| crystal | symmetry | system | theory | computed direct gap Eg,dir [eV] | experiment |
|---|---|---|---|---|---|
| CdSnSi2O6 | C2/c | - | DFT-LDA | 3.041 | - |
| Au2O3 | Fdd2 | - | PBE0@PBE | 3.314 | - |
| WMoO6 | Pm | - | HSE | 3.552 | - |
| GaAl2B3As6 | P3m1 | - | HSEsol | 0.879 | - |
| BaPbZr2O6 | I4mm | cell parameters taken from BaPbTi2O6 | GGA-PBE | 3.739 | - |
| ordered Ba0.5Sr0.5TiO3 | R3m | -1% isotropic strain within the (0001) plane | PBE+U | 2.461 | Ba0.5Sr0.5TiO3 (alloy, Pm-3m): smallest direct gap 3.96 eV (film, optical transmittance) |
| Janus SnSSe | P3m1 | - | rSCAN | 1.603 | - |
| MgCdTe2 | P3m1 | +1.5% biaxial strain in the (0001) plane | HSE06@PBE | 2.011 | - |
| KBe2BO3F2 | R32 | - | HSE06@PBE | 8.034 | optical gap 8.43 eV (UV absorption edge) |
| Cs2PbSnI6 | P4/mmm | - | MS2 | 0.838 | CsPb0.5Sn0.5I3 (alloy, Pnma): band gap 1.34 eV (film, optical absorption) |
| ordered MoS1.5Se0.5 | Cm | - | HSE06@PBE | 1.910 | - |
| fluorite CaF2 | - | - | GW (G₀W₀@PBE) | 10.93 | smallest direct gap 11.7 eV (fluorite, single crystal, Γ15-Γ1 interband transition, above exciton peak, reflection spectra) |
| ScOH | Fddd | - | HSE | 3.408 | - |
| 3C-SiC | F-43m | - | HSE | 5.854 | smallest direct gap 5.8 eV (3C, X5v-X1c critical point transition, assigned with band calculation, reflectivity) |
| YAl4N5 | I4/mmm | - | HSE | 1.815 | - |
| ordered Ba0.5Ca0.5TiO3 | Pmm2 | uniaxial [010] strain of +3% | HSE03 | 3.350 | - |